Compound; Symmetry; Case; Functional; Remark; Result; experiment
TiVWCo₉; R3m; -; DFT-PBEsol; -; formation energy per atom -0.2 eV per atom; -
vacancy-ordered double perovskite Cs2TeBr6; Fm-3m; Se substituting for Br, 1 in 24; hybrid DFT (HSE06); -; energy of substitution 2.2 eV; -
Au₄Cu₄Ge; I4/mmm; Au-site In (In_Au), 1/12 substitution; DFT-PBEsol; doubtful; energy of substitution 0.0 eV; -
Ti2S3; P-31c; neutral S interstitial, 40-atom cell, Ti-rich; DFT (r2SCAN); doubtful: it includes the strain energy of another functional's geometry; E_f 5.5 eV; -
InGa₂Sb₃; C222₁; -; DFT-PBEsol; -; atomic volume 24 A^3/atom; -
Ge₈S₃Se₃Te₂; Cm; atomically thin sheet, thickness 1 layer; r2SCAN+rVV10; -; theoretical direct band gap 1.382 eV; -
In₃Se₂S; P3m1; neutral Se on the S site (Se_S) (site 2 of 2), 36-atom host supercell, chemical potentials taken from the elemental phases; rVV10; -; E_f 0.2 eV; -
AgCuHgSiS₄; I4̄; -; PET-MAD-S 1.6 (machine-learned potential); -; lowest q = 0 optical phonon frequency ν_opt (minus sign if imaginary) 31.39 cm⁻¹; -
CaBe₂N₂(100) slab; I4/mcm; film thickness 8.3 Å; DFT-PBEsol; -; valence band maximum below the vacuum level 5.1 eV; -
In₃Ga₂As₂Sb₃(112̄0) slab; R3m; film thickness 6.6 Å; HISS; -; electron affinity (EA) 4.4 eV; -
Zn₆S₃Se₂Te; P3m1; -; DD-r2SCANH; -; "theoretical largest gap near EF 1.668 eV; theoretical energy gap between occupied and unoccupied states 1.668 eV"; -
ordered Hg₀.₅Zn₀.₅Te; I4̄2d; -; r2SCAN+rVV10; -; formation energy per atom -0.3 eV per atom; -
La₄As₂TeS; Imma; -; DFT (r2SCAN); -; "lattice constant a 8.735 Å; lattice constant b 8.820 Å; c-axis lattice parameter 12.41 Å"; -
VPt₃S₂Se₆; Pm; atomically thin sheet, thickness 1 layer; DFT (LDA); -; net magnetization 0.1 μB per atom; -
ScPtNiGa(112̄0) slab; P6̄m2; film thickness 6.2 Å; hybrid DFT (HSE06); -; E_vac − EF 4.1 eV; -
Ta2RuPt; I4/mmm; (100) surface, 4.0 Å film; r2SCAN+D3(BJ)-ATM+SOC; -; electronic DOS in a window of about ±0.2 eV centered on the Fermi energy 0.935 states/eV per atom; -
IrPt₂B₂(100) slab; C2/m; film thickness 12.1 Å; hybrid DFT (HSE06); -; electronic DOS in a window of about ±0.2 eV centered on the Fermi energy 0.353 states/eV per atom; -
CaSc₄Zn₅(101) slab; P4/mmm; film thickness 6.6 Å; PET-OMat-S (machine-learned potential); -; surface energy 1.2 J/m^2; -
YClBr2; C2/m; -; r2SCAN+D3(BJ); -; "lattice constant a 7.131 Å; lattice constant b 11.96 Å; c-axis lattice parameter 6.746 Å; volumetric mass density 3.491 g cm⁻³; mean nearest-neighbour distance 2.719 Å; conventional unit-cell parameter β 109.9 deg"; -
AcLaS₄; Cm; -; PET-OMat-S (machine-learned potential); -; "isotropic shear modulus μ (Hill approximation) 21.93 GPa; VRH Young's modulus 58.43 GPa; polycrystalline Poisson's ratio ν (Hill average) 0.332; aggregate compressional wave velocity VP 4.166 km s⁻¹; transverse sound velocity vt of the polycrystalline aggregate 2.089 km s⁻¹; Debye temperature (elastic) 231.9 K"; -
V₇Ru(100) slab; I4/mmm; film thickness 6.3 Å; DFT (r2SCAN); -; theoretical band gap Eg 0.0 eV; -
SnGe₅; P6₃mc; -; hybrid DFT (HSE06); -; theoretical energy gap between occupied and unoccupied states 0.000 eV; -
Ti₂N₂O; Cmc2₁; -; DFT (r2SCAN); -; atomic volume 16 A^3/atom; -
ε-In₂S₃; -; -; hybrid DFT (HSE06); -; "lattice constant a 6.587 Å; c-axis lattice parameter 17.67 Å"; a = 6.561, c = 17.57 Å (diffraction)
TaRu₅Si₄(110) slab; P4/mmm; film thickness 8.2 Å; hybrid DFT (HSE06); -; theoretical band gap Eg 0.0 eV; -
Nb₃Au₂; I4/mmm; -; SCAN; -; electronic DOS in a window of about ±0.4 eV centered on the Fermi energy 0.623 states/eV per atom; -
IrRh2Pt; P4/mmm; Mn substituting for Rh, 1 in 16; r2SCAN+rVV10; -; "electronic DOS in a window of about ±0.4 eV centered on the Fermi energy 1.099 states/eV per atom; spin polarization around the Fermi energy 0.13 %; highest spin magnetic moment among all atomic sites 3.791 Bohr magnetons"; -
Ni₂AuSn₄(101̄1) slab; R3̄m; film thickness 10.9 Å; DFT (r2SCAN); -; E_vac − EF 4.5 eV; -
SrCrF₄; I4/mcm; neutral F vacancy (V_F), calculated in a cell of 24 atoms; DFT (r2SCAN); -; "M_tot per cell 17 Bohr magnetons; highest spin magnetic moment among all atomic sites 3.502 Bohr magnetons"; -
Y2PTe; R3m; La substituting for Y (3-fold site), 1 in 14; vdW-DF3-opt1; doubtful: it includes the strain energy of another functional's geometry; energy of substitution 0.2 eV; -
HfPdSi; Pnma; neutral Pd-on-Hf antisite, 24-atom cell, from the pure elements; SCAN; doubtful: it includes the strain energy of another functional's geometry; E_f 2.1 eV; -
Zr6ZnSb2; P-62m; -; BEEF-vdW; doubtful: it includes the strain energy of another functional's geometry; formation energy per atom -0.5 eV per atom; -